DFT results

Q: What does r²SCAN give for NiMgC$_2$O$_6$ in R$\bar{3}$?
A: The bulk modulus is 133 GPa.

Q: What does GGA-PBEsol give for Pd2MnGa in Fm-3m (on the lattice of Co2MnGa)?
A: The mean distance to the nearest neighbour is 2.449 Å and the mean distance from the Pd site to its 8 nearest neighbours is 2.449 Å.

Task: estimate the r²SCAN result for the Mg-Ga-Sn compound Mg$_4$GaSn$_5$ in P4/mmm (+3% strain applied along the [110] axis).
Answer: volume 23.4 Å³ per atom

As measured, Fe3Ge (P63/mmc) has an ordered moment of 2 μB (hexagonal kagome, Mn3Sn type, for Fe).
Q: What does PBEsol+SOC give for D019 Fe$_3$Ge?
A: The density of states within about 0.2 eV of the Fermi level is 0.655 states/eV per atom, the largest spin moment on one atom is 2.192 μB and the largest orbital moment on one atom, in size is 0.056 μB.